First-principles data

crystal  symmetry  system  measured  theory  remark  result
Zn3Mn2Mg8C4  No. 65  -  -  GGA-PBE  -  largest spin moment on one atom 2.460 μB
Ta2O5 (ditantalum pentoxide)  No. 139  -  Ta2O5 (Pmmm): volume 12.73 Å³/atom (diffraction)  GGA-PBEsol  -  volume 18.5 Å³ per atom
LiPt4Au2Cd  Pmmm  -  -  LDA  -  longest distance from Pt to its first shell of neighbours 2.854 Å
beta-molybdenum diboride  -  -  MoB2 (P6/mmm): volume 8.27 Å³/atom (diffraction)  PET-OMat-S (machine-learned potential)  -  volume 9.2 Å³ per atom
cubic perovskite MoBaO3  -  -  shear modulus 94 GPa (cubic perovskite)  SevenNet-0 (machine-learned potential)  -  shear modulus (Hill average) 24.78 GPa; Young's modulus (Hill average) 70.10 GPa; elastic constant C11 152.8 GPa; elastic constant C12 128.4 GPa; elastic constant C44 39.70 GPa; Poisson's ratio (Hill average) 0.414
GaInO3  No. 12  -  band gap 3.3 eV (β-Ga2O3 type, approximate)  r²SCAN+D4  -  calculated band gap 2.17 eV
GaP (gallium monophosphide)  -  -  Poisson's ratio 0.31 (single crystal), Vickers hardness 940 kgf/mm² (sphalerite, 50 g load, square pyramid), longitudinal speed of sound 6.32 km/s (298 K), transverse speed of sound 3.75 km/s, Debye temperature 446 K (sphalerite)  RPBE+D3  -  Poisson's ratio (Hill average) 0.249; Vickers hardness (empirical estimate) 7.425 GPa; longitudinal speed of sound in a polycrystal 6.087 km/s; transverse speed of sound in a polycrystal 3.519 km/s; elastic Debye temperature 421.2 K
Ta2V2SrO9  No. 36  -  -  PBE+U  -  formation energy -3.04 eV per atom
Zr2PbBaO6  No. 121  -  -  GGA-PBEsol  -  hole mass (harmonic mean over directions) 1.150 m_e
CrBr3 (chromic bromide)  -  2D sheet  -  r²SCAN  -  net magnetic moment 0.75 μB per atom
Ga2TeSe  P3m1  -  -  PBEsol+D3  doubtful: the gap is so narrow that the bands may be inverted  hole mass (harmonic mean over directions) 0.101 m_e
TiHfSi4  No. 38  [100] axis strained uniaxially by +1.2%  -  GGA-PBEsol  -  longest distance from Si to its first shell of neighbours 2.766 Å; mean transverse strain -0.325 %
AlSc2N3  No. 164  at 3 gigapascals  -  GGA-PBE  without LO-TO splitting  highest zone-center phonon frequency 695 cm⁻¹
wolframite-type indium orthoniobate  -  -  a = 4.843, b = 5.771, c = 5.149 Å (powder X-ray diffraction at ambient conditions, on the paper's own axes)  r²SCAN  -  density 6.218 g/cm³; mean distance to the nearest neighbour 1.955 Å; lattice constant a 4.858 Å; lattice constant b 5.798 Å; lattice constant c 5.154 Å; β of the conventional cell 91.02 °
Al2GaSb3  No. 156  -  -  LAK  -  volume 30.8 Å³ per atom
Pb2ZrTiO6 (lead zirconate titanate 50/50)  No. 124  -  -  SevenNet-0+D3(BJ) (machine-learned potential)  -  formation energy -2.43 eV per atom
BaCeO2F2  R3m  -  -  PET-OMat-S (machine-learned potential)  -  volume 16.9 Å³ per atom
GaScO3  R-3  on the lattice of GaAlO3  -  SevenNet-0 (machine-learned potential)  without LO-TO splitting  highest zone-center phonon frequency 775 cm⁻¹
Pt5S4  No. 14  -  -  GGA-PBEsol  -  formation energy -0.38 eV per atom
PbCa3F8  No. 65  -  -  GGA-PBEsol  -  hole mass (harmonic mean over directions) 4.243 m_e
Ga2AsSb  No. 25  +1% isotropic strain within the (001) plane  unstrained GaAs0.5Sb0.5 (alloy, F-43m): band gap 0.81 eV  GGA-PBE  -  calculated band gap 0.00 eV
SbB5N6  No. 155  -  -  PBE+D3(BJ)  -  volume 10.3 Å³ per atom
SnSi7C8  No. 156  [0001] axis strained uniaxially by -3%  -  GGA-PBEsol  without LO-TO splitting  highest zone-center phonon frequency 977 cm⁻¹
AuCrS2  R-3m  -  -  MACE-MPA-0 (machine-learned potential)  not the ground state  formation energy -0.20 eV per atom
MoRu3  P-6m2  +3% uniaxial strain along [11-20]  -  r²SCAN  -  density of states within about 0.2 eV of the Fermi level 0.930 states/eV per atom; mean Fermi velocity 4.765 10⁵ m/s
zinc blende cadmium monosulfide  -  -3% isotropic strain within the (111) plane  unstrained CdS (sphalerite, F-43m): band gap 2.42 eV (298 K)  LDA  -  calculated band gap 0.71 eV
Sn3Mg2O5  No. 160  -  -  GGA-PBE  -  formation energy -1.52 eV per atom
In8P3As2Sb3  Pm  -1.5% biaxial strain in the (100) plane  -  GGA-PBEsol  -  longest distance from In to its first shell of neighbours 2.794 Å; strain normal to the (100) plane 0.962 %
Cs2InBiCl6  P4/mmm  -  -  PW91  doubtful  density of states within about 0.2 eV of the Fermi level 0.168 states/eV per atom
SmOCl  P4/nmm  +1.6% biaxial strain in the (110) plane  -  HSE  -  net magnetic moment 1.67 μB per atom
Cs4ZrSnI12  R-3m  +2.25% biaxial strain in the (11-20) plane  -  GGA-PBE  -  mean electron effective mass 0.50 electron masses
ZnIrTh  No. 189  -  -  GGA-PBEsol  without LO-TO splitting  highest zone-center phonon frequency 184 cm⁻¹